Simulation summary

orthorhombic Nb4CN3 [Pmm2] by DFT (PBEsol) → frequency of the lowest Γ-point optical mode (negative values denote imaginary frequencies) 210.9 cm-1, dimensionless electron–phonon coupling λ_el-ph 0.211, average distance an electron travels between collisions at 300 K 8.813 nm
monoclinic In2AlGaP2Sb2 [Cm] by MGGAC → direction-averaged hole mass m_h (harmonic mean) 0.248 mₑ
tetragonal La2Zn2AsSbO2 [P4mm], (001) plane strained biaxially by +1.6% by MACE-MPA-0 (machine-learned potential) → frequency of the lowest Γ-point optical mode (negative values denote imaginary frequencies) 49.25 cm-1
rhombohedral Ga5Al2SbAs6 [R3m], [11-20] axis strained uniaxially by +3% by DFT (PBEsol) → lattice parameter along the a axis 4.054 Å, c 69.15 Å, density ρ 4.837 g/cm³, average nearest-neighbor distance 2.465 Å, d_min(Sb–first shell) 2.569 Å, first-shell Sb bond distance (max.) 2.641 Å
γ-copper(I) bromide [F-43m], P = 2 GPa by DFT (PBEsol) → bulk modulus B 65 GPa; vs experiment: CuBr (F-43m) at ambient pressure: bulk modulus 38.7 GPa
tetragonal IrPtSn4 [P4/mmm] by r2SCAN meta-GGA (remark: without LO-TO splitting) → highest phonon wavenumber at q = 0 (without LO–TO splitting) 189 cm-1
rhombohedral ordered SrSe0.5Te0.5 [R3m] by DFT-LDA (remark: doubtful: it includes the strain energy of another functional's geometry) → ΔE_f -1.84 eV/atom
tetragonal Hg2SnSiAs4 [I-4], biaxially strained by +2% in the (001) plane, cell otherwise fixed by SG4 → frequency of the lowest Γ-point optical mode (negative values denote imaginary frequencies) 23.28 cm-1
beta-molybdenum digermanide by HSE12 → density of states within about 0.2 eV of the Fermi energy 0.052 states/eV per atom
monoclinic Mg3Nb2O8 [C2/m], [001] axis strained uniaxially by -4.5% by HISS → calculated band gap 6.91 eV
γ-indium monoselenide [R3m] by r2SCAN+D3(BJ) → atomic volume 29.6 Å^3/atom
tetragonal RbK2OCl [P4/mbm] by DFT (PBEsol) → bulk modulus B 21 GPa
rhombohedral ordered Ge0.2Si0.8C [R3m], keeping the SnSi4C5 lattice by DFT (PBEsol) → calculated band gap 1.18 eV
smithsonite (zinc carbonate), (11-20) plane strained biaxially by -1% by PET-MAD-S 1.6 (machine-learned potential) → E_strained − E_unstrained 1.303 meV atom⁻¹, average in-plane normal stress (+ tensile, − compressive) -2.244 GPa
chalcopyrite copper gallium telluride [I-42d], [100] axis strained uniaxially by +3% by DFT (PBEsol) → E_strained − E_unstrained 3.603 meV atom⁻¹, axial stress under uniaxial loading (tensile positive) 1.480 GPa
zinc-blende GaSb [F-43m] by PET-MAD-S 1.6 (machine-learned potential) → atomic volume 28.9 Å^3/atom
cubic Y2AgAu [Fm-3m] by DFT-LDA → density of states within about 0.4 eV of the Fermi energy 0.731 states/eV per atom, formation energy referenced to the Pm-3m phases of YAg and YAu -7.501 meV atom⁻¹
wurtzite boron phosphide by DFT-LDA → atomic volume 11.3 Å^3/atom; vs experiment: BP (F-43m): volume 11.77 Å³/atom (diffraction)
Cu3Au-type TiIr3, P = 10 GPa by r2SCAN+rVV10 → atomic volume 13.9 Å^3/atom; vs experiment: TiIr3 (Pm-3m) at ambient pressure: volume 14.36 Å³/atom (diffraction)
orthorhombic AgCu [Amm2] by PBEsol+D3(BJ) (remark: doubtful: it includes the strain energy of another functional's geometry) → ΔE_f 0.49 eV/atom
tetragonal ordered Sn0.125Ge0.625Si0.25 [I-4] by PET-OMAD-S (machine-learned potential) → atomic volume 23.2 Å^3/atom
L12-ordered Au3Cu by MS2 (remark: doubtful: the k-mesh, or the interpolation on it, may be too coarse) → density of states within about 0.2 eV of the Fermi energy 0.316 states/eV per atom, mean Fermi speed 8.310 10⁵ m/s
Cs5F4Cl [C2/m], +1.12% shear strain between [100] and [010] by HISS+SOC → calculated E_g (direct) 7.186 eV
tetragonal IrAl5 [I4/mcm] by TM → ΔE_f -0.39 eV/atom